{"formula": "PtNiGeSi", "sg": "Pmn21", "case": "(100) surface, 5.2 Å film", "xc": "PBE", "workfunction [eV]": 4.6}
{"formula": "Zr₃Al", "sg": "Pm3̄m, cubic", "case": "(111) facet, 5.1 Å film", "xc": "LDA", "workfunction [eV]": 4.2}
{"formula": "BaNi₂As₂", "sg": "C2/m, monoclinic", "case": "(001) facet, 3.9 Å film", "xc": "optB88-vdW", "workfunction [eV]": 4.6}
{"formula": "RuZr", "case": "(110) film, about 11 Å thick, with Pt for the outermost Ru", "xc": "PBEsol", "workfunction [eV]": 3.9}
{"formula": "NbWO4", "sg": "Cm", "case": "sheet, 1 layer", "xc": "PBE", "workfunction [eV]": 7.2}
{"formula": "FePtNi₂", "sg": "Pmmm, orthorhombic", "case": "(110) facet, 6.2 Å film", "xc": "LDA", "workfunction [eV]": 5.6}
{"formula": "body-centered cubic Mo", "case": "(110) facet, 6.6 Å film", "xc": "PBE", "workfunction [eV]": 4.7, "measured": "work function 4.95 eV ((110) face)"}
{"formula": "ZrTiSe₂Te₂", "case": "neutral Se monovacancy (next to 1 Ti and 2 Zr) in a sheet, 36-atom cell", "xc": "LDA", "remark": "doubtful", "workfunction [eV]": 5.1}
{"formula": "FeSi-type RuSi", "case": "(001) facet, 7.0 Å film", "xc": "PBE", "workfunction [eV]": 4.6}
{"formula": "TiRuNiAl", "sg": "P4mm", "case": "(110) surface, 8.7 Å film", "xc": "PBEsol", "workfunction [eV]": 4.6}
{"formula": "Nb₂WCN₂", "sg": "P3m1, trigonal", "case": "(112̄0) facet, 5.9 Å film", "xc": "r2SCAN", "workfunction [eV]": 4.3}
{"formula": "PbBi", "case": "(001) film, about 13 Å thick", "xc": "PBEsol", "workfunction [eV]": 3.9}
{"formula": "ZrMoIr₂Si₂", "sg": "Pmn2₁, orthorhombic", "case": "(100) facet, 5.7 Å film", "xc": "r2SCAN", "workfunction [eV]": 4.5}
{"formula": "AuPdSn₂", "sg": "P3̄m1, trigonal", "case": "(112̄0) facet, 8.5 Å film", "xc": "PBE", "workfunction [eV]": 4.4}
{"formula": "SnO", "case": "neutral Sn monovacancy in a sheet, 36-atom cell", "xc": "r2SCAN", "workfunction [eV]": 5.5}
{"formula": "TaNb₂N₃", "sg": "Amm2, orthorhombic", "case": "(010) facet, 4.4 Å film", "xc": "PBE", "workfunction [eV]": 3.9}